Within r2SCAN meta-GGA, a (010)-oriented orthorhombic Pd3Pt4 surface [Immm] (9.8 Å thick film) is found to have an average nearest-neighbor distance of 2.731 Å, a separation of the film's two opposite outermost atomic planes of 7.874 Å and a minimum distance between any two atoms of 2.690 Å.
Within DFT (PBEsol), Ag at the Zn position in rhombohedral ordered Zn0.5Cd0.5Te [R3m] (site fraction 1/7) (remark: doubtful) is found to have a substitutional energy of 1.07 eV.
Within HSE06 hybrid DFT, a neutral Sb-on-Ga antisite defect (site 1 of 2) in rhombohedral ordered In0.5Ga0.5Sb [R3m] (32-atom cell, μi = μi(pure element)) (remark: doubtful: it includes the strain energy of another functional's geometry) is found to have a formation energy of 1.81 eV.
Within v2-sregTM, the (101) surface of BaPbCl4 [P4/mmm] (16.3 Å film) is found to have an ionization energy of 7.11 eV.
Within HSE06 hybrid DFT, the neutral In vacancy in rhombohedral InRuZr6 [R-3] (32 atoms per supercell) is found to have a density of states N(E) averaged over approximately EF ± 0.4 eV of 0.750 states/eV per atom.
The neutral O vacancy in hexagonal MnKCO3F [P-6c2] (42-atom cell, μi = μi(pure element)) was studied in r²SCAN+rVV10 (remark: not the ground state), where its formation energy equals 4.56 eV.
Within HSE06 hybrid DFT, S substituting for N (site 4 of 7) in Sc4Al3N7 [Cm] (1 in 21) (remark: doubtful) is found to have a substitutional energy of 2.58 eV.
Within PBEsol+D3, a neutral As vacancy (next to 3 Al and 1 Ga) in In2GaAlAs4 [R3m] (32-atom cell, from the pure elements) (remark: doubtful: it includes the strain energy of another functional's geometry) is found to have a formation energy of 3.74 eV.
Within r2SCAN meta-GGA, Zn at the Ir position in tetragonal CuAg3Co3Ir [P-4m2] (site fraction 1/4) (remark: doubtful: it includes the strain energy of another functional's geometry) is found to have a substitutional energy of -1.07 eV.
A (001) film of NiTi3 (ca. 8 Å thick) was studied in r2SCAN meta-GGA, where its vacuum work function equals 4.00 eV.
Within r2SCAN meta-GGA, a (111)-oriented cubic Pd6BBi2 surface [Fm-3m] (14.5 Å thick film) is found to have an average nearest-neighbor distance of 2.291 Å, a separation of the film's two opposite outermost atomic planes of 12.57 Å and a minimum distance between any two atoms of 2.077 Å.
Experimentally, NbSn2 (Fddd) has a volume of 22.19 Å³/atom (diffraction). NbSn2 [Fddd] was studied in r2SCAN meta-GGA, where its volume per atom equals 22.5 Å³ per atom.
Within r²SCAN+rVV10, monoclinic RuAsSe [P21] (remark: doubtful) is found to have an electron effective mass m* of 0.75 mₑ.
Within r2SCAN meta-GGA, a neutral Ag-on-Au antisite defect (9-fold site) in orthorhombic Ga2Ag3Au8 [Cmmm] (26-atom cell, μi = μi(pure element)) is found to have a formation energy of 0.22 eV.
orthorhombic SiSO [I212121] was studied in DD-RSH-CAM, where its computed energy gap equals 6.06 eV.
Within r²SCAN+rVV10, tetragonal Cr5V4 [I4/mmm] is found to have an enthalpy of formation of 0.07 eV/atom.
a (010)-oriented monoclinic Mo3Zr2Ge4 surface [P21/c] (10.2 Å thick film) was studied in r²SCAN+SOC, where its vacuum work function equals 3.73 eV.
Within SevenNet-0 (machine-learned potential), cubic Al4Mn8TiTa3 [Pm-3m] is found to have a volume per atom of 13.4 Å³ per atom.
a (11-20)-oriented trigonal ScYSe2 surface [P-3m1] (9.5 Å thick film) was studied in MS-PBEl, where its density of states N(E) averaged over approximately EF ± 0.2 eV equals 0.724 states/eV per atom.
Mg at the In position in cubic Bi4InBa [F-43m] (site fraction 1/4) was studied in DFT-LDA (remark: doubtful: it includes the strain energy of another functional's geometry), where its substitutional energy equals 0.22 eV.
Within DFT (PBEsol), a neutral Mg-on-Ni antisite defect in MgCu4Sn-type Ni4LaMg (24 atoms per supercell) is found to have a density of states N(E) averaged over approximately EF ± 0.4 eV of 0.754 states/eV per atom.
Within r²SCAN+rVV10, a (010)-oriented orthorhombic MnCa2O4 surface [Pbam] (13.9 Å thick film) is found to have a maximum local spin moment of 2.684 Bohr magnetons.
Within DFT (PBEsol), rhombohedral BiBa2I [R-3m] is found to have a volume per atom of 44.8 Å³ per atom.
a (110)-oriented tetragonal AgNaC2 surface [P4/mmm] (10.5 Å thick film) was studied in DFT (PBEsol), where its computed energy gap equals 1.45 eV.